| formula | space group | case | experiment | functional | remark | result |
|---|---|---|---|---|---|---|
| K₂TiTeO₆ | Fm3̄m | on the lattice of K2HfTeO6 | - | r2SCAN+D3(BJ) | - | static dielectric constant 225.4 |
| cesium silver indium chloride double perovskite | Fm3̄m | - | - | r2SCAN+D3(BJ) | - | highest zone-centre vibration of the computed cell 290.6 cm⁻¹ |
| IrAgCuGa | F4̄3m | - | - | PET-OMAD-S (machine-learned potential) | - | elastic constant C11 178.9 GPa; elastic constant C12 180.8 GPa; elastic constant C44 97.13 GPa |
| NaTlTe₂ | P4̄m2 | - | - | HSE12s | - | calculated band gap 0.71 eV |
| SrPdZn | P-6m2 | - | - | PET-OMat-S (machine-learned potential) | without LO-TO splitting | highest zone-center phonon frequency 179 cm⁻¹ |
| AgTeF₆ | Fm3̄m | +2.4% biaxial strain in the (111) plane, other dimensions held | - | HISS | without LO-TO splitting | highest zone-center phonon frequency 533 cm⁻¹ |
| Sr₂HfPtO₆ | C2/m | - | - | r2SCAN | - | static dielectric constant 18.2 |
| BaSrZr2O6 | R3 | - | - | rigid-ion Morse (force field) | - | transverse speed of sound in a polycrystal 2.932 km/s; elastic Debye temperature 387.0 K |
| ordered BiSbSTe₀.₅Se₁.₅ | Cm | - | - | HSE06+D3(BJ) | - | calculated band gap 0.84 eV |
| ordered Hf₀.₅Zr₀.₅WSi₂ | Pm | - | - | optB88-vdW | doubtful: it includes the strain energy of another functional's geometry | formation energy -0.32 eV per atom |
| HfZrO4 | Pmn21 | - | - | PBEsol | - | bulk modulus 255 GPa |
| ordered Sc₀.₂₅Ga₀.₂₅Al₀.₅N | P2/m | - | - | mBJ | - | mean electron effective mass 0.61 electron masses |
| Mg₂NiO₃ | Immm | - | - | PBEsol | doubtful | mean electron effective mass 1.43 electron masses |
| ScCuSe₂ | Pnma | - | - | PBEsol | - | volume 19.9 Å³ per atom |
| CdZn₂SeTe₂ | P3m1 | - | - | Stillinger-Weber (force field) | - | lowest optical phonon at the zone centre (negative if imaginary) 50.48 cm⁻¹ |
| CuAlSeS | Pm | - | - | r2SCAN+D4 | - | mean electronic relative permittivity 4.757; long-wavelength refractive index (mean over directions) 2.181 |
| Ga₂AlAs₃ | Pmm2 | - | - | HSE06 | - | calculated band gap 1.75 eV |
| lutetium sulfide | Fddd | on the lattice of Y2S3 | Lu2S3 (R-3c): highest zone-centre phonon = 312 cm⁻¹ (doped, highest Raman peak) | r2SCAN | without LO-TO splitting | highest zone-center phonon frequency 299 cm⁻¹ |
| CaLa2Hg3 | P4/mmm | - | - | LDA | - | formation energy -0.62 eV per atom |
| ordered Hf₀.₅Zr₀.₅GeO₄ | I4̄m2 | +1.5% biaxial strain in the (100) plane | - | PBEsol | - | volume 11.9 Å³ per atom |
| MgInAlSe₄ | I4̄ | - | - | r2SCAN | - | volume 27.5 Å³ per atom |
| potassium hydrogen sulfide | R3m | - | - | LDA | - | volume 20.7 Å³ per atom |
| ScCoH6 | R-3m | - | - | SevenNet-l3i5 (machine-learned potential) | - | elastic constant C44 14.93 GPa; Poisson's ratio (Hill average) 0.401; longitudinal speed of sound in a polycrystal 6.726 km/s; transverse speed of sound in a polycrystal 2.736 km/s; elastic Debye temperature 490.4 K |
| LiCd2GaTe4 | I-42m | - | - | SevenNet-0 (machine-learned potential) | without LO-TO splitting | highest zone-center phonon frequency 259 cm⁻¹ |
| kesterite Ag₂ZnSnTe₄ | - | +2.25% biaxial strain in the (001) plane, other dimensions held | - | r2SCAN | - | energy relative to the unstrained cell 8.931 meV/atom; mean in-plane stress, positive in tension 1.871 GPa |
| MgGeO3 | Pmma | - | MgGeO3 (phase not stated): formation enthalpy = -1208.3 kJ/mol (298 K) | rev-vdW-DF2 | - | formation energy -2.27 eV per atom |
| Ba₂SrAu | P4/mmm | - | - | HSE06 | - | formation energy -0.34 eV per atom |
| ordered Mg₀.₅Hg₀.₅GeAs₂ | I4̄ | -2.4% uniaxial strain along [001] | - | r2SCAN | without LO-TO splitting | highest zone-center phonon frequency 298 cm⁻¹ |
| orthorhombic GeS | Pnma | +0.8% uniaxial strain along [001] | - | LDA | doubtful: it relaxed to a cell whose proportions differ from the given one's by over 8%; without LO-TO splitting | highest zone-center phonon frequency 316 cm⁻¹ |
| B4N2PAs | P3m1 | at 6 GPa | - | GFN1-xTB (tight binding) | without LO-TO splitting | highest zone-center phonon frequency 998 cm⁻¹ |
| AuAsS₂ | Pm | - | - | r2SCAN+D3(BJ) | without LO-TO splitting | highest zone-center phonon frequency 432 cm⁻¹ |
| GaAl4N2P3 | I-4m2 | -0.8% biaxial strain in the (001) plane | - | SG4 | without LO-TO splitting | highest zone-center phonon frequency 580 cm⁻¹ |